## trigonal GaBiTeO6(11-20) surface (P312, No. 149), 10.4-Å-thick slab
TM results
calculated direct band gap: 2.552 eV
experimental value: bulk GaBiTeO6 (P312): band gap = 3.49 eV (298 K, UV-vis diffuse reflectance)

## trigonal Al2Mg2Se5 (P-3m1, No. 164), 2D slab, 2-layer-thick film
HSE06+D3 results
calculated direct band gap: 2.247 eV

## ZnKP, (11-20) surface slab, around 8 Å in thickness
PBEsol+D3(BJ) results
calculated direct band gap: 1.429 eV

## Pb3SnSe4 (P4/mmm), (110) surface, 9.1 Å film
GGA-PBEsol results
calculated direct band gap: 0.360 eV

## monoclinic PtLi2O3 (C2/m, No. 12)
HISS results
calculated direct band gap: 4.803 eV
experimental value: band gap = 2.3 eV (UV-visible reflectance)

## scheelite-type BaMoO4 (I41/a), (001) surface, 9.5 Å film
GW (G₀W₀@r²SCAN) results
calculated direct band gap: 7.118 eV
experimental value: bulk BaMoO4 (scheelite, I41/a): optical gap = 4.47 eV (powder, ball-milled 30 min at 850 rpm, crystallite size 27 nm, UV-Vis absorption)

## orthorhombic Y2Se3(001) surface (Fddd, No. 70), 6.0-Å-thick slab
HISS results
calculated direct band gap: 3.108 eV

## monoclinic W2S3Se (Cm, No. 8), 2D slab, 2-layer-thick film
DFT-LDA results
calculated direct band gap: 1.328 eV

## pyrite-type SnN2(001) surface, 12.7-Å-thick slab
HSE06 hybrid DFT results
calculated direct band gap: 1.641 eV

## Zn3SeTe2 (P63mc)
r2SCAN meta-GGA results
calculated direct band gap: 1.085 eV

## trigonal Sn2Ge3C(11-20) surface (P3m1, No. 156), 3.9-Å-thick slab
HSE06 hybrid DFT results
calculated direct band gap: 1.087 eV

## CdZn3S3Te (Cm), (010) surface, 5.9 Å film
HSE12s results
calculated direct band gap: 3.095 eV

## monoclinic ScYO4(010) surface (Cm, No. 8), 3.5-Å-thick slab
HISS results
calculated direct band gap: 5.065 eV

## orthorhombic InMgBr3(010) surface (Pnma, No. 62), 7.8-Å-thick slab
HSE06 hybrid DFT results
calculated direct band gap: 4.060 eV

## tetragonal TlS (I4/mcm)
DFT-LDA results
calculated direct band gap: 0.754 eV
experimental value: TlS (α-NaFeO2 type, R-3m): optical gap = 1.0 eV (normal conditions, approximate, optical absorption)

## rhombohedral Sn2Cd2MgSe5(11-20) surface (R3m, No. 160), 6.1-Å-thick slab
HSE06 hybrid DFT results
remark: doubtful
calculated direct band gap: 0.541 eV

## tetragonal Al2ZnSe4(101) surface (I-42m, No. 121), 14.6-Å-thick slab
HSE06 hybrid DFT results
calculated direct band gap: 3.030 eV
experimental value: Al2ZnSe4 (I-4): band gap = 3.52 eV (at 13 K, by optical spectroscopy, on a single crystal)

## hexagonal Na6AsBi(11-20) surface (P-6m2, No. 187), 5.2-Å-thick slab
optPBE-vdW results
calculated direct band gap: 0.231 eV

## orthorhombic Ga2Te5 (Cmc21, No. 36)
PBEsol+D3 results
calculated direct band gap: 0.819 eV
experimental value: Ga2Te5 (I4/m): smallest direct gap = 1.36 eV (film, optical absorption corrected for scattering)

## Ca5MgS6 (C2/m)
HSE12s results
calculated direct band gap: 4.266 eV

## trigonal Zn6Se5Te (P31m, No. 157)
GGA-PBEsol results
calculated direct band gap: 1.155 eV

## tetragonal AlCsTe2(100) surface (I4/mcm, No. 140), 9.0-Å-thick slab
HSE06 hybrid DFT results
calculated direct band gap: 3.275 eV

## cubic CeCs2I6(111) surface (Fm-3m, No. 225), 6.8-Å-thick slab
HSEsol results
calculated direct band gap: 2.031 eV

## tetragonal In2CuAgTe4(100) surface (I-42m, No. 121), 6.3-Å-thick slab
HSE06 hybrid DFT results
calculated direct band gap: 1.282 eV